compound & symmetry & system & observed & method & remark & result \\
\hline
Pb3CdS2Se2 & R-3m & Ag substituting for Cd, 1 in 4 & - & TASK & - & calculated largest spacing between adjacent energy levels near the Fermi level 1.536 eV; calculated E$_{gap}$ (HOMO-LUMO) 0.000 eV \\
triclinic Sr$_2$Pt$_2$Sn & P$\bar{1}$ & point defect Ca$_{\mathrm{Sr}}$, 1 in 12 & - & DFT-PBEsol & - & electronic density of states near the Fermi level (within about 0.4 eV) 0.476 states/eV per atom \\
rhombohedral MgZr$_3$Rh$_4$ (11$\bar{2}$0) surface & R$\bar{3}$m & 11.4 Å film & - & SevenNet-l3i5 (machine-learned potential) & - & surface formation energy 1.15 J m⁻² \\
trigonal AgMnSe$_2$ (11$\bar{2}$0) surface & P$\bar{3}$m1 & 7.5 Å film & - & DFT-PBEsol & - & work function Φ 4.92 eV \\
triclinic CuInSnTe$_3$Se & P1 & - & - & hybrid DFT (HSE06) & - & avg. distance from Se to its 3 NNs 2.562 Å \\
monoclinic In$_2$SnBr$_2$I$_2$ (010) surface & C2/m & 10.8 Å film & - & hybrid DFT (HSE06) & - & conduction band minimum below the vacuum level 3.81 eV \\
monoclinic Hf$_2$Ge$_3$SiN$_8$ & Cm & point defect In$_{\mathrm{Ge}}$ (3-fold site), 1 in 6 & - & hybrid DFT (HSE06) & - & calculated largest spacing between adjacent energy levels near the Fermi level 2.343 eV; calculated E$_{gap}$ (HOMO-LUMO) 0.000 eV; net spin magnetization integrated over the cell 1 μB; maximum atom-resolved spin moment 0.130 μB \\
HfTiVSe$_6$ & - & point defect v$_{\mathrm{Se}}^{0}$ (next to 2 Ti and 1 V) in a sheet, 27-atom cell & - & hybrid DFT (HSE06) & doubtful: the average over energy may be far from the value at the Fermi level itself, and can even change the other way & electronic density of states near the Fermi level (within about 0.4 eV) 0.031 states/eV per atom \\
orthorhombic W$_2$RuCuAl$_4$ & Pmm2 & point defect Cu$_{\mathrm{W}}^{0}$ (12-fold site), 32-atom cell, from the pure elements & - & DFT-PBEsol & - & formation energy -0.25 eV \\
orthorhombic Rh$_3$Ga (100) surface & Pmmn & 4.4 Å film & - & hybrid DFT (HSE06) & doubtful & electronic density of states near the Fermi level (within about 0.2 eV) 0.446 states/eV per atom \\
Ba4PBiO & I4mm & neutral P vacancy, 35-atom cell, from the pure elements & - & DFT (r2SCAN) & - & formation energy 3.67 eV \\
monoclinic SnGeSSe & P2$_1$/m & two-dimensional structure, 2 layers & - & r²SCAN+rVV10 & - & cleavage energy 0.43 J m⁻² \\
tetragonal Nb$_{14}$WZn & P4/mmm & point defect V$_{\mathrm{Nb}}^{0}$ (site 4 of 5), 32-atom cell, from the pure elements & - & hybrid DFT (HSE06) & doubtful: it includes the strain energy of another functional's geometry & formation energy 3.62 eV \\
Cu3PSe4 & Pmn2_1 & substitutional boron impurity at the copper site (site 2 of 2), 16.7% B doping & undoped Cu3PSe4 (Pmn21): band gap 1.35 eV (optical band gap) & SOGGA & - & calculated largest spacing between adjacent energy levels near the Fermi level 0.730 eV; calculated E$_{gap}$ (HOMO-LUMO) 0.000 eV \\
hexagonal Ni$_2$Zn$_3$Sn$_2$ & P6$_3$/mmc & point defect V$_{\mathrm{Zn}}^{0}$ (9-fold site), 42-atom cell, from the pure elements & - & DFT-PBEsol & - & formation energy 1.15 eV \\
monoclinic GaAl$_7$P$_7$As & Cm & point defect Si$_{\mathrm{Al}}$ (site 5 of 7), 14.3% Si & - & DFT (r2SCAN) & - & lattice parameter a 25.25 Å; b lattice parameter 3.884 Å; lattice constant c 6.699 Å; average bond length at the dopant site (4 nearest neighbors) 2.310 Å; relative variation of the volume per atom -1.685 % \\
YInO3 & Pnma & (100) surface, 11.6 Å film & - & MS0 & - & calculated lowest direct bandgap 2.438 eV \\
tetragonal TaNb$_2$Mo$_5$ & I4/mmm & point defect V$_{\mathrm{Mo}}^{0}$ (next to 2 Mo, 4 Nb and 2 Ta), 32-atom cell & - & DFT (r2SCAN) & - & electronic density of states near the Fermi level (within about 0.4 eV) 0.661 states/eV per atom \\
tetragonal Co$_4$Pt$_4$Ni & I4/mmm & - & - & DFT (LDA) & - & electronic density of states near the Fermi level (within about 0.2 eV) 1.036 states/eV per atom; spin polarization ratio near the Fermi energy -35.20 %; maximum atom-resolved spin moment 1.708 μB \\
Mg2Ga & P-62m & (10-10) surface, 20.1 Å film & - & hybrid DFT (HSE06) & - & work function Φ 3.87 eV \\
purple gold (AuAl$_2$) & - & point defect Sb$_{\mathrm{Al}}$, 1 in 16 & - & DFT-PBEsol & - & electronic density of states near the Fermi level (within about 0.4 eV) 0.268 states/eV per atom \\
CaMgCu & P4/nmm & (100) surface, 8.5 Å film & - & PET-OMat-S (machine-learned potential) & - & surface formation energy 0.67 J m⁻² \\
tetragonal Rb$_2$CdF$_2$Cl$_2$ & I4/mmm & - & - & DFT (r2SCAN) & - & electron effective mass m* 0.49 m_e \\
orthorhombic RbBa$_2$TaO$_5$ (100) surface & Immm & 8.1 Å film & - & hybrid DFT (HSE06) & - & surface formation energy 0.58 J m⁻² \\